Simulation summary

At the GGA-PBE level, Ni₂CaP₂ (I4/mmm) shows a mean density of states in a window of roughly ±0.2 eV centred on E_F of 0.430 states/eV per atom. When unstrained AuTe2I (Pmma) is measured, the volume is 30.24 Å³/atom (diffraction). At the r²SCAN level, AuTe₂I (Pmma) (+1% uniaxial strain along [001]) shows a volume of 32 Å3/atom. At the PBE+U level, YLu3Fe4O12 (Pm) shows a largest single-site spin moment (m_max) of 4.230 μB. According to rSCAN, β-Si₃N₄ has a m_h* (harmonic average over directions) of 1.018 m0. At the vdW-DF-cx level, BN (Fmm2) (+2% uniaxial strain along [010], other dimensions held) shows a lowest Γ-point phonon frequency excluding acoustic modes (imaginary reported as negative) of 703.4 cm⁻¹. According to PBE+D3(BJ), ordered InTe₀.₅Se₀.₅ (R3m) has a C44 of 9.92 GPa and a polycrystalline Poisson's ratio ν (Hill average) of 0.275. According to GGA-PBEsol, Ti₂SrBaO₆ (P4/mmm) has a volume of 12 Å3/atom. At the HSE06@PBE level, In₂GeHfO₇ (Cm) shows a calculated E_g of 4.1 eV. At the PET-OMAD-S (machine-learned potential) level, Si₆C₅Ge (Pmm2) shows a formation enthalpy of -0.1 eV/atom. At the GGA-PBEsol level, Nb₃W (P2/m) (remark: without LO-TO splitting) shows an ω_max(Γ) of 240 cm⁻¹. At the PET-OMat-S (machine-learned potential) level, TiZrPb₂O₆ (I4mm) shows a volume of 14 Å3/atom. According to EAM (force field), Zr3Ag (Pm-3m) (-0.5% biaxial strain in the (001) plane) has an energy relative to the unstrained structure of 0.247 meV per atom and an avg. in-plane stress (+ = tension) of -0.373 GPa. At the r²SCAN level, TaLuO₄ (P4̄m2) (remark: doubtful) shows a m_e* of 0.73 m0. At the rev-vdW-DF2 level, PAsO₄ (Pnma) shows a calculated minimum direct energy gap of 4.816 eV. According to PET-OMAD-S (machine-learned potential), ordered In₀.₅Ga₀.₅N (P3m1) (-3% biaxial strain in the (11-20) plane) has an energy relative to the unstrained structure of 20.42 meV per atom and an avg. in-plane stress (+ = tension) of -8.016 GPa. According to PET-MAD-S 1.6 (machine-learned potential), SiGe (R3m) (+0.8% biaxial strain in the (0001) plane) has a lowest Γ-point phonon frequency excluding acoustic modes (imaginary reported as negative) of 100.7 cm⁻¹. At the LAK level, Al₃Ga₄P₇ (R3m) (R3m order with 29% unlike pairs) (remark: doubtful: it includes the strain energy of another functional's geometry) shows a formation enthalpy of -0.7 eV/atom. At the Buckingham (force field) level, anatase TiO₂ (I4₁/amd) shows a lowest Γ-point phonon frequency excluding acoustic modes (imaginary reported as negative) of 225.7 cm⁻¹. According to HSE06@PBE, Sn₃Si₂GeSe₁₂ (P2) (at 2.5 GPa) has a calculated E_g of 1.4 eV. According to GGA-PBEsol, Cs₂SiCl₂F₄ (I4/mmm) (-1% biaxial strain in the (110) plane) has a m_h* (harmonic average over directions) of 2.056 m0, an energy relative to the unstrained structure of 0.536 meV per atom and an avg. in-plane stress (+ = tension) of -0.181 GPa. At the PW91 level, Zn₃Sb₂ (Pn3̄m) shows a calculated E_g of 0.0 eV. According to MACE-MPA-0 (machine-learned potential), ZnMnO₂ (P6̄m2) (remark: not the ground state) has a volume of 13 Å3/atom. According to LDA, GeSi9 (R3m) has a lowest Γ-point phonon frequency excluding acoustic modes (imaginary reported as negative) of 69.59 cm⁻¹. According to RPBE, Hf2N2S (P63/mmc) has a m_e* of 0.44 m0.